Computed values

Crystal  Space group  Functional  Remark  Volume per atom [Å^3/atom]  observed
PbGeSi4C4Sn2  Cm  PBE  -  17.9  -
orthorhombic SrPbO3  Imma, orthorhombic  r2SCAN  -  14.9  SrPbO3 (Pnma): volume 14.54 Å³/atom (diffraction)
rhombohedral InGaO3  R-3, rhombohedral  PBEsol  -  11.1  InGaO3 (P63/mmc): volume 11.42 Å³/atom (diffraction)
tetragonal Nb2ZrTiO8  I-42m, tetragonal  MACE-MPA-0 (machine-learned potential)  -  11.1  -
orthorhombic In3PAs2  Imm2, orthorhombic  PBEsol  -  27.3  -
Al4As2PSb  Pm  LDA  -  23.1  -
orthorhombic NaLi5S6  Amm2, orthorhombic  PET-OMat-S (machine-learned potential)  -  17.9  -
InAlGaN3  Cc  SevenNet-0 (machine-learned potential)  -  12.6  -
rhombohedral Sr2PbAl3Ge3H3  R3, rhombohedral  PBEsol  -  18.8  -
Al3GaP4  P-43m  SevenNet-l3i5 (machine-learned potential)  -  20.8  -
orthorhombic In3GaN2As2  Cmm2, orthorhombic  MACE-MPA-0 (machine-learned potential)  -  20.4  -
ZnSiO3  Ibam  PBEsol  -  14.1  ZnSiO3 (C2/c): volume 11.05 Å³/atom (diffraction)
rhombohedral Y2Al5InN8  R-3m, rhombohedral  PET-OMAD-S+D3(BJ) (machine-learned potential)  -  10.1  -
SnO  Pmn21  PBE+D3(BJ)  -  18.7  SnO (P4/nmm): volume 17.46 Å³/atom (diffraction)
YScAlN3  Imm2  MACE-MPA-0 (machine-learned potential)  -  11.7  -
SiC7  P-43m  WC  -  7.0  -
monoclinic TaNbAs2  Cm, monoclinic  r2SCAN  -  17.5  -
Al6AgAu  P4/mmm  MACE-MPA-0 (machine-learned potential)  -  16.5  -
tetragonal PtCo2NiAl4  P4/mmm, tetragonal  MACE-MPA-0 (machine-learned potential)  -  12.4  -
triclinic HfZrTi2O8  P-1, triclinic  AM05  -  11.5  -
monoclinic Mg2ZnO3  P2_1/m, monoclinic  vdW-DF  -  10.2  -
rhombohedral In2TeSe  R3m, rhombohedral  PBE+D3  -  33.5  -
In4AlAs4Sb  I-4  PBEsol  -  28.1  -
monoclinic SnGe2O6  C2/c, monoclinic  MACE-MPA-0 (machine-learned potential)  -  13.9  -
diamond cubic Si  Fd-3m  WC  -  20.3  volume 20.02 Å³/atom (diffraction)
IrCo4  C2/m  SevenNet-l3i5 (machine-learned potential)  -  11.7  -
monoclinic Ca2Mn3O8  C2/m, monoclinic  PET-OMat-S+D3(BJ) (machine-learned potential)  not the ground state  11.8  volume 11.53 Å³/atom (diffraction)
monoclinic Mg2SiGeO6  Cm, monoclinic  rigid-ion Morse (force field)  -  10.7  -
monoclinic Sn2Ge3CSi4  Cm, monoclinic  LDA  -  20.8  -
orthorhombic HfIr3Co3As4  Amm2, orthorhombic  SevenNet-l3i5 (machine-learned potential)  -  14.5  -
tetragonal HfSiO4  I-4m2, tetragonal  PBE  -  11.5  HfSiO4 (I41/amd): volume 10.73 Å³/atom (diffraction)
orthorhombic GaAl5P6  Pmm2, orthorhombic  LDA  -  20.0  -